Q: What does HSE06@PBE give for BaCaZr2O6 in Imm2?
A: The calculated bandgap energy is 5.62 eV.

Task: estimate the DFT (PBEsol) result for In1 S2 Sb1 in P-6m2, no. 187.
Answer: ΔEf -0.06 eV atom⁻¹

Q: What does DFT (PBE) give for C2 Nb2 Ta1 W1 in P3m1, no. 156 (P3m1 ordered phase, 40% dissimilar pairs)?
A: The density of states N(E) averaged over approximately EF ± 0.4 eV is 0.367 states/eV per atom.

Task: estimate the DFT (PBEsol) result for La1 Lu2 O6 Y1 in Pm, no. 6 (ε_[100] = -2%, uniaxial).
Answer: strain energy 2.259 meV atom⁻¹ and tension-positive uniaxial stress -2.461 GPa

Task: estimate the DFT (PBEsol) result for C1 Si5 in P3m1, no. 156.
Answer: bulk elastic modulus 102 GPa

Task: estimate the PBE+D3(BJ) result for Mo4SSe3Te4 in P3m1 (+0.8% biaxial strain in the (0001) plane).
Answer: cell parameter a 3.389 Å, c-axis length 26.16 Å, volumetric mass density 7.425 g/cm3, mean nearest-neighbour distance 2.592 Å, d_min(Se–first shell) 2.541 Å and d_max from Se to its first coordination shell 2.550 Å

Task: estimate the DFT-LDA result for ZnSiO3 (zinc metasilicate) in Ibam, no. 72 (under uniaxial strain of +1% in the [010] direction, other dimensions fixed).
Answer: hole effective mass (harmonic mean over directions) 1.681 m_0

Task: estimate the r2SCAN meta-GGA result for C15 HfV2.
Answer: atomic volume 16.1 A^3/atom
Experimentally, HfV2 (Fd-3m) has a volume of 16.87 Å³/atom (diffraction).

Q: What does SevenNet-l3i5 (machine-learned potential) give for Hf2N (dihafnium nitride) in P42/mnm, no. 136 (+3.6% (001) biaxial strain)?
A: The lowest q = 0 optical phonon frequency ν_opt (minus sign if imaginary) is 26.38 cm⁻¹.

Task: estimate the DFT-LDA result for Ca1 Hf1 La2 Zn4 in R-3m, no. 166.
Answer: density of states N(E) averaged over approximately EF ± 0.2 eV 0.962 states/eV per atom

Task: estimate the EAM (force field) result for TaTiWMo in Pmmn (+1.5% uniaxial strain along [100]).
Answer: atomic volume 16.8 A^3/atom

Task: estimate the DFT (PBE) result for Fe1 Ga4 La2 Ni1 in Amm2, no. 38 (+1.2% (001) biaxial strain).
Answer: d_max from Ga to its first coordination shell 2.611 Å and out-of-plane strain ε⊥ for the (001) orientation -0.794 %